| Crystal | Space group | System | Functional | Remark | Result | observed |
|---|---|---|---|---|---|---|
| zinc-blende ZnS | F-43m | - | PBEsol | - | arithmetic mean of the Voigt and Reuss shear moduli 34.95 GPa; Hill Young's modulus E<sub>H</sub> 91.37 GPa; energy per atom referenced to the R3m structure -1.96 meV atom⁻¹ | shear modulus = 31.5 GPa (sphalerite, 298 K), Young's modulus = 75 GPa (zincblende) |
| manganese nickel phosphide Mn<sub>2</sub>Ni<sub>5</sub>P<sub>7</sub> | Cmc2<sub>1</sub>, orthorhombic | - | PBE | - | largest local magnetic moment (spin contribution) 0.350 μ_B | - |
| Mg<sub>2</sub>Zn<sub>2</sub>SSe<sub>3</sub> | P3m1, trigonal | -1% (0001) biaxial strain | PBEsol | - | static ε<sub>r</sub> 8 | - |
| T2-V<sub>5</sub>B<sub>2</sub>Si | - | -2% (001) biaxial strain | AM05 | - | average DOS within approximately ±0.4 eV of the Fermi level 0.442 states/eV per atom; E<sub>strain</sub> 15.60 meV atom⁻¹; ⟨σ<sub>∥</sub>⟩ (tension positive) -11.81 GPa | - |
| CsTlBrF2 | Imm2 | +2% uniaxial strain along [001] | PBE | - | lattice constant a 7.886 Å; unit cell dimension b 9.711 Å; c 7.747 Å; ρ 5.096 g/cm^3; nearest-neighbor distance averaged over all atoms 2.561 Å; minimum distance from F to its nearest neighbors 2.218 Å | - |
| chalcopyrite MgSiN<sub>2</sub> | - | ε_[001] = -0.8%, uniaxial | PBEsol | - | E<sub>strain</sub> 0.152 meV atom⁻¹; uniaxial stress (tension positive) -0.574 GPa | - |
| cerium nickel silicide CeNi<sub>4</sub>Si | Cmmm, orthorhombic | -1.5% (001) biaxial strain | PBE | doubtful | average DOS within approximately ±0.2 eV of the Fermi level 0.952 states/eV per atom | - |
| B2 TiPt | - | - | PW91+SOC | - | theoretical energy gap 0.0 eV | - |
| InB<sub>3</sub>N<sub>3</sub>P | Pmm2, orthorhombic | - | PET-OMat-S+D3(BJ) (machine-learned potential) | - | E<sub>form</sub> -0.1 eV atom⁻¹ | - |
| β-BeO | - | - | HSE06@PBE | - | theoretical smallest valence-to-conduction band gap at the same k-point 9.099 eV | BeO (wurtzite, P63mc): band gap = 10.6 eV |
| AgAu3Se2 | R-3m | - | PBEsol | - | average DOS within approximately ±0.2 eV of the Fermi level 0.433 states/eV per atom | - |
| Cu<sub>3</sub>Ag<sub>3</sub>Sn<sub>2</sub> intermetallic | Pmm2, orthorhombic | +2% biaxial strain in (001), no Poisson relaxation | PBEsol | - | nearest-neighbor distance averaged over all atoms 2.765 Å; minimum distance from Ag to its nearest neighbors 2.784 Å; maximum first-shell Ag–neighbour separation r<sub>max</sub> 3.048 Å | - |
| orthorhombic ZnGeN2 | Pna21 | -3% biaxial strain in the (001) plane | PBEsol | doubtful | strain along the (001) plane normal 1.565 % | - |
| lanthanum yttrium lutetium oxide La<sub>2</sub>YLuO<sub>6</sub> | P2<sub>1</sub>/c, monoclinic | +3% (001) biaxial strain | PBE | doubtful | E<sub>strain</sub> 18.91 meV atom⁻¹ | - |
| chromium manganese telluride CrMnTe<sub>2</sub> | P-3m1, trigonal | - | PBEsol | - | ρ 7.214 g/cm^3; nearest-neighbor distance averaged over all atoms 2.756 Å; lattice constant a 4.079 Å; c 5.786 Å; average distance from the Mn site to its 8 nearest neighbors 2.808 Å | - |
| TiSi<sub>2</sub>GeO<sub>8</sub> | P-1, triclinic | under 4 GPa pressure | PBE0 | - | theoretical energy gap 4.3 eV | - |
| ordered ZnS<sub>0.8</sub>Se<sub>0.2</sub> | R3m, rhombohedral | - | PBE | - | theoretical energy gap 1.5 eV | - |
| barium lead zirconium oxide BaPbZr<sub>2</sub>O<sub>6</sub> | P4/mmm, tetragonal | ε_[001] = -0.8%, uniaxial | PBEsol | - | V/N 14 Å^3/atom | - |
| niobium rhenium sulfide NbReS<sub>4</sub> | - | isolated sheet | HSE06@PBE | - | ionization energy 6.0 eV | - |
| Mg<sub>2</sub>HgSeTe<sub>2</sub> | I-4m2, tetragonal | +3.6% (001) biaxial strain | r2SCAN+SOC | - | E<sub>strain</sub> 9.189 meV atom⁻¹; ⟨σ<sub>∥</sub>⟩ (tension positive) 1.268 GPa | - |
| ordered Hf<sub>0.25</sub>Zr<sub>0.75</sub>O<sub>2</sub> | Amm2, orthorhombic | sheared by +5.4% between the [001] and [010] axes | PBEsol | - | nearest-neighbor distance averaged over all atoms 2.066 Å; minimum distance from O to its nearest neighbors 2.052 Å; maximum first-shell O–neighbour separation r<sub>max</sub> 2.609 Å | - |
| ordered Sn<sub>0.875</sub>Si<sub>0.125</sub> | P3m1, trigonal | - | PET-OMAD-S (machine-learned potential) | - | bulk modulus B<sub>0</sub> 43 GPa | - |
| Fe<sub>2</sub>PtPd<sub>3</sub>Ni<sub>2</sub> intermetallic | Pmm2, orthorhombic | - | PBEsol | - | magnetic moment 1.1 μ_B/atom | - |
| K2AgBiSb2 | P-4m2 | - | PET-MAD-S 1.6 (machine-learned potential) | doubtful: it relaxed to a cell whose proportions differ from the given one's by over 8%; without LO-TO splitting | highest-frequency Γ mode without LO–TO splitting 126 cm⁻¹ | - |